Calculated properties

revTPSS run on antifluorite potassium hexabromorhenate, (111)-plane biaxial strain: +2% (remark: not the ground state) finished: largest atomic spin magnetic moment = 2.370 μ_B
GGA-PBE run on FePd (iron palladium) (Pm-3m) (remark: not the ground state) finished: magnetic moment per atom = 1.70 μB/atom; vs experiment: FePd (alloy, Fm-3m): saturation moment per atom 1.685 μB (magnetic induction)
GGA-PBEsol run on Al4SeS3 (Pm) finished: polycrystalline transverse sound velocity = 2.454 km/s, θD from the mean sound velocity = 284.7 K
revPBE run on PbZnSeTe (Fmmm) (remark: without LO-TO splitting) finished: highest phonon wavenumber at q = 0 (without LO–TO splitting) = 143 cm^-1
r²SCAN+rVV10 run on TlI (P63/mmc) finished: theoretical density = 5.223 g/cc, average nearest-neighbor distance = 3.422 angstrom, unit-cell edge length a = 5.926 angstrom, c = 6.925 angstrom, smallest separation between any thallium atom and another atom = 3.422 angstrom; vs experiment: TlI (Cmcm): density 7.09 g/cm³ (specific gravity)
HSEsol run on BiSbTe3 (R3m), under 3 GPa finished: computed minimum direct band gap = 0.201 eV
PET-OMat-S (machine-learned potential) run on InGaN2 (P3m1), [11-20]–[1-100] shear strain: +3% finished: strain energy Es = 2.864 meV/atom, shear stress component = 2.184 GPa
LDA run on KZnCO3F (P-6m2) finished: formation energy from the elements = -1.95 eV per atom
PET-OMAD-S (machine-learned potential) run on In5Ga3N8 (P-4) finished: lowest zone-center optical phonon frequency (negative if imaginary) = 92.81 cm^-1
GGA-PBE run on rock-salt rubidium bromide (Fm-3m) (remark: without LO-TO splitting) finished: highest phonon wavenumber at q = 0 (without LO–TO splitting) = 76 cm^-1; vs experiment: RbBr (Fm-3m): highest zone-centre phonon 88 cm⁻¹ (film, far-infrared transmission)
vdW-DF-cx run on C1b MnPtSb finished: magnetic moment per atom = 1.34 μB/atom; vs experiment: saturation moment per atom 1.38 μB (C1b)
SevenNet-0 (machine-learned potential) run on A15 Zr3Au finished: lowest zone-center optical phonon frequency (negative if imaginary) = 64.79 cm^-1